Computed values

Within PBEsol, Ba3TaTi2O9 (space group Cmmm) (+1% uniaxial strain parallel to [001]) is found to have a volume of 13 Å³/atom.

ordered In0.5Ga0.5P (space group P3m1) (pressure: 6 GPa) was studied in GW (G0W0@PBE), where its calculated band gap equals 1.8 eV. As measured, In0.5Ga0.5P (phase not stated) has a band gap of 1.83 eV (p-type layer in tandem cell).

PtPd3Si4 (space group Pm) was studied in r²SCAN, where its volume equals 15 Å³/atom.

Within PBE, BN (space group F-43m) is found to have a static permittivity of 7. When it is measured, the static permittivity is 7.1 (300 K, infrared reflectivity).

Within PBEsol, ordered Ga0.75Al0.25As (space group Amm2) (pressure: 1.5 GPa) is found to have a volume of 22 Å³/atom.

Within PBEsol, a sheet of PbBi2Te4 is found to have an energy of formation of -0.2 eV/atom.

Within PET-OMat-S (machine-learned potential), C14 ZrMn2 (space group P63/mmc) (+0.75% uniaxial strain along [11-20]) is found to have an energy relative to the unstrained cell of 0.156 meV/atom and a uniaxial stress, positive in tension of 0.463 GPa.

Within PET-OMat-S (machine-learned potential), ZrAgGe (space group I4/mmm) is found to have a lowest optical phonon at the zone centre (negative if imaginary) of 75.90 cm⁻¹.

Within CHGNet 0.3.0 (machine-learned potential), TiTa (space group Cmmm) (-1.2% uniaxial strain parallel to [100]) is found to have a volume of 18 Å³/atom.

CdZnO2 (space group Pmc21) was studied in LDA, where its volume equals 13 Å³/atom.

LiNb2O5 (space group Cmmm) (+0.75% uniaxial strain along [010]) was studied in r²SCAN, where its calculated band gap equals 0.0 eV.

RuCo3PdSi10 (space group Imm2) was studied in r²SCAN, where its volume equals 14 Å³/atom.

Sc2Ga (space group P63/mmc) was studied in LDA, where its density of states within about 0.2 eV of the Fermi level equals 1.456 states/eV per atom.

Within PBE, Cd2SnGeO6 (space group R3) (+1.6% biaxial strain in the (0001) plane) is found to have a volume of 13 Å³/atom.

Within r²SCAN, a two-dimensional structure of SnAsSe is found to have a mean distance to the nearest neighbour of 2.514 Å, a height between the outermost atoms of 3.636 Å, a lattice constant a of 5.392 Å, a lattice constant b of 10.95 Å and a mean distance from the Sn site to its 4 nearest neighbours of 2.603 Å.

Within PBEsol, Bi2WO6 (space group Aea2) is found to have a longest distance from W to its first shell of neighbours of 1.867 Å.

ordered In0.25Ga0.75Se0.75S0.25 (space group P3m1) was studied in LDA, where its mean electron mass equals 0.12 m_e.

V3S4 (space group C2/m) (spins alternating (010) planes) was studied in PBEsol, where its density of states within about 0.4 eV of the Fermi level equals 0.577 states/eV per atom and its largest spin moment on one atom equals 1.578 μB.

GaAl2N3 (space group P3m1) was studied in PBE0@PBE, where its calculated band gap equals 5.0 eV. When GaAl2N3 (alloy, P63mc) is measured, the band gap is 4.87 eV (film, optical transmittance and reflectance).

Within PBEsol, L12 ScIn3 is found to have a density of states within about 0.2 eV of the Fermi level of 0.491 states/eV per atom and a mean Fermi velocity of 5.940 10⁵ m/s.

Zn4HfSiO8 (space group I-4) was studied in SevenNet-0 (machine-learned potential), where its bulk modulus equals 113 GPa.

ThRu3Si2 (space group P6/mmm) (biaxially strained by +2% in the (11-20) plane) was studied in r²SCAN, where its volume equals 17 Å³/atom.

Within PBE, InAlO3 (space group P63/mmc) is found to have a static permittivity of 11.

VPtS2Se2 (space group P-3m1) was studied in LDA (VWN), where its net moment equals 0.2 μB/atom.

ordered Cd0.25Hg0.25Zn0.5S (space group P3m1) (biaxially strained by +1% in the (0001) plane) was studied in HSE06@PBE, where its calculated band gap equals 1.7 eV.

ZrO2 (space group P42/nmc) (-1.5% biaxial strain in the (100) plane) was studied in rigid-ion Morse (force field), where its volume equals 11 Å³/atom. In the lab, unstrained ZrO2 (P42/nmc) shows a volume of 11.16 Å³/atom (diffraction).

Within PBEsol, HfSiC2 (space group P3m1) is found to have a hole mass (harmonic mean over directions) of 0.803 m_e.

Ga5BN4P2 (space group P3m1) (at the lattice parameters of Ga5BN4As2) was studied in r²SCAN+rVV10, where its calculated band gap equals 0.0 eV.

Within r²SCAN, TaAl (space group Cmmm) is found to have a volume of 17 Å³/atom.

VN (space group P63/mmc) (biaxially strained by -0.5% in the (0001) plane) was studied in RPBE, where its density of states within about 0.2 eV of the Fermi level equals 0.355 states/eV per atom and its mean Fermi velocity equals 2.789 10⁵ m/s.

TaSi4C5 (space group P3m1) was studied in PBEsol, where its volume equals 11 Å³/atom.

Within PBE, GeS (space group Cmcm) is found to have a calculated smallest direct gap of 0.904 eV. Experiment gives GeS (Pnma) a smallest direct gap of 1.6 eV (single crystal, room-temperature absorption).